Simulation summary

GaMg₂ (P6̄2c, no. 190) by r2SCAN → cell volume per atom 19.7 Å³/atom [lab value: volume 20.15 Å³/atom (diffraction)]
CuCd2GaSe4 (I-42m) by r²SCANh → calculated minimum direct energy gap 1.23 eV, mass per unit volume 5.58 g/cm3, formation energy with respect to competing phases 21 meV atom⁻¹
LaFrS₂ (R3̄m, no. 166) by r²SCAN+rVV10 → mass per unit volume 5.34 g/cm3, formation energy with respect to competing phases -118 meV atom⁻¹
GeIrS (P21) by r2SCAN → calculated minimum direct energy gap 1.22 eV
Cs2AgInI6 (Fm-3m) by r2SCAN → calculated electronic band gap 0.00 eV
WReNi2Ir2 (P21/m) by r2SCAN → bulk elastic modulus 325 GPa
KC2N3 (P-62m) by r²SCAN+rVV10 → enthalpy of formation -0.28 eV atom⁻¹
PdSn (P-6m2) by r2SCAN → net magnetization 0.00 Bohr magnetons per atom
Sm₂O₂Se (P3̄m1, no. 164) by r2SCAN (remark: 4f levels left out) → calculated electronic band gap 2.49 eV
Sr3Os2Tc2O12 (R32) by r²SCAN+rVV10 → net magnetization 0.00 Bohr magnetons per atom
NaAgTe (Pnma) by PBE → enthalpy of formation -0.55 eV atom⁻¹
PtNi₃Rb₄F₁₂ (P4/mmm, no. 123) by r²SCAN linear response, Monte Carlo → antiferromagnetic ordering temperature T_N from linear-response exchange parameters 403 K